| compound | symmetry | system | method | cell volume per atom [Å³/atom] | measured |
|---|---|---|---|---|---|
| ordered GaAs0.25Sb0.75 | R3m, no. 160 | - | GGA-PBEsol | 27 | - |
| TaAg2 | I4/mmm | at 9 GPa | PET-OMat-S (machine-learned potential) | 17 | - |
| Pb2ZrHfO6 | Pmm2 | - | SevenNet-0 (machine-learned potential) | 15 | - |
| C7Si5 | C2, no. 5 | - | r²SCAN | 10 | - |
| Na2MgSe2 | Ibam | +2.4% uniaxial strain along [001] | PBEsol+D3(BJ) | 24 | - |
| KLaIrO4 | I4mm, no. 107 | +1.5% biaxial strain in the (110) plane | GGA-PBEsol | 14 | - |
| ZrAgZnC2 | I-4m2, no. 119 | -0.8% biaxial strain in the (001) plane | GGA-PBEsol | 18 | - |
| ordered Sn0.5Ge0.5O | P4/nmm, no. 129 | - | LDA | 15 | - |
| Na6CSe | P-6m2, no. 187 | - | MACE-MPA-0 (machine-learned potential) | 23 | - |
| TiNbGe2 | Cmmm, no. 65 | - | GGA-PBE | 17 | - |
| SiSn | P63/mmc | - | PET-OMat-S (machine-learned potential) | 23 | - |
| GaIn2BN4 | P3m1, no. 156 | - | GGA-PBEsol | 12 | - |
| ordered CuAl0.5Ga0.5O2 | P-31m, no. 162 | - | SevenNet-l3i5 (machine-learned potential) | 11 | - |
| Nb2SnO6 | P-3m1, no. 164 | at 2 GPa | PET-MAD-S 1.6 (machine-learned potential) | 11 | Nb2SnO6 (C2/c) at ambient pressure: volume 12.87 Å³/atom (diffraction) |
| Ba2InVO6 | P4/mmm, no. 123 | - | GGA-PBEsol | 13 | - |
| ordered BaZr0.5Ti0.5O3 | P4mm, no. 99 | +2% biaxial strain in the (001) plane | GGA-PBE | 15 | - |
| Na2Cd3Te4 | P-43m, no. 215 | - | PBE+D3(BJ) | 33 | - |
| β-AgMgSb | - | - | GGA-PBE | 23 | AgMgSb (I-4c2): volume 22.27 Å³/atom (diffraction) |
| Ca2CoOsO6 double perovskite | - | - | PBE+U | 12 | - |
| ordered Sn0.5Si0.5C | P3m1, no. 156 | -3% uniaxial strain along [1-100] | GGA-PBEsol | 13 | - |
| 2H-tungsten disulfide | - | -1.5% biaxial strain in the (0001) plane | r2SCAN+rVV10 | 18 | unstrained WS2 (P63/mmc): volume 17.68 Å³/atom (diffraction) |
| EuSr2Al2As4 | C2/c, no. 15 | - | PBE+U | 27 | - |
| tin dioxide | C2/c, no. 15 | - | GGA-PBE | 17 | SnO2 (P42/mnm): volume 11.92 Å³/atom (diffraction) |
| Cd2HgS2Se | P3m1, no. 156 | - | PET-OMAD-S (machine-learned potential) | 26 | - |